Calculated properties

Ba$_{5}$C$_{2}$F$_{2}$ (space group C2/m); DFT-r2SCAN (remark: the magnetic order is undecided); largest atomic magnetic moment 0.04 μB; μ_0M_s 0.02 T; abs(P(E$_{F}$)) 7 %
AuIrO$_{4}$ (space group R$\bar{3}$m); r2SCAN+rVV10 (remark: the magnetic order is undecided); largest atomic magnetic moment 0.28 μB; μ_0M_s 0.11 T; abs(P(E$_{F}$)) 8 %; lowest energy among non-FM spin configurations, referenced to FM 0.0 meV per magnetic atom
Ca$_{2}$CoFe$_{2}$N$_{3}$ (space group Cc); DFT-r2SCAN (remark: the magnetic order is undecided); largest atomic magnetic moment 2.38 μB; μ_0M_s 0.22 T
HfMo$_{2}$Mn (space group Fm$\bar{3}$m); DFT-r2SCAN; largest atomic magnetic moment 3.02 μB; μ_0M_s 0.00 T; abs(P(E$_{F}$)) 0.00 %; lowest energy among non-FM spin configurations, referenced to FM -7 meV per magnetic atom
FeCoPd$_{2}$As$_{2}$ (space group P$\bar{4}$m2); DFT-r2SCAN (remark: the magnetic order is undecided); largest atomic magnetic moment 2.22 μB; μ_0M_s 0.00 T; abs(P(E$_{F}$)) 0.00 %
YFe$_{4}$Al$_{8}$ (space group I4/mmm); DFT-r2SCAN; largest atomic magnetic moment 2.01 μB; μ_0M_s 0.43 T; abs(P(E$_{F}$)) 45 %; lowest energy among non-FM spin configurations, referenced to FM 5 meV per magnetic atom
CoMn2Br6 (space group Pnnm); r2SCAN+rVV10; largest atomic magnetic moment 4.44 μB; μ_0M_s 0.00 T; lowest energy among non-FM spin configurations, referenced to FM -49 meV per magnetic atom
Ti2V3N5 (space group C2/m); DFT-r2SCAN; largest atomic magnetic moment 1.41 μB; μ_0M_s 0.00 T; abs(P(E$_{F}$)) 0.00 %
tetragonal copper manganese arsenide; DFT-r2SCAN; largest atomic magnetic moment 3.97 μB; μ_0M_s 0.00 T; abs(P(E$_{F}$)) 0.00 %; lowest energy among non-FM spin configurations, referenced to FM -155 meV per magnetic atom [expt.: MnCuAs (tetragonal Cu2Sb type, P4/nmm): ordered moment 3.6 μB (film, for Mn, 300 K, neutron diffraction)]
Sc$_{2}$Mg$_{3}$Co$_{3}$ (space group P$\bar{3}$m1); DFT-r2SCAN (remark: the magnetic order is undecided); largest atomic magnetic moment 1.70 μB; μ_0M_s 0.27 T; abs(P(E$_{F}$)) 27 %; lowest energy among non-FM spin configurations, referenced to FM 2 meV per magnetic atom
IrTa$_{2}$O$_{7}$ (space group Pnma); r2SCAN+rVV10; largest atomic magnetic moment 0.24 μB; μ_0M_s 0.00 T; abs(P(E$_{F}$)) 0.00 %; lowest energy among non-FM spin configurations, referenced to FM -10 meV per magnetic atom
Hf$_{2}$Mn$_{3}$Si (space group P6$_{3}$/mmc); DFT-r2SCAN (remark: the magnetic order is undecided); largest atomic magnetic moment 2.68 μB; μ_0M_s 0.19 T; abs(P(E$_{F}$)) 2 %; lowest energy among non-FM spin configurations, referenced to FM -58 meV per magnetic atom